Simulation summary

When unstrained Mg (P63/mmc) is measured, the volume is 23.24 Å³/atom (diffraction). With r2SCAN meta-GGA, we obtain for hcp magnesium metal (P63/mmc) (biaxial ε∥ = +1.5%, (0001) plane) an atomic volume of 23.1 Å^3/atom.
Calculations on VRuSi (F-43m) with DFT (PBEsol) (remark: without LO-TO splitting) yield a highest phonon wavenumber at q = 0 (without LO–TO splitting) of 292 cm-1.
Experiment gives TiH2 (I4/mmm) a volume of 7.25 Å³/atom (diffraction). Calculations on tetragonal titanium dihydride with DFT (PBEsol) yield an atomic volume of 7.0 Å^3/atom.
With PET-OMAD-S (machine-learned potential), we obtain for GaInN2 (I-42d) an incompressibility of 153 GPa.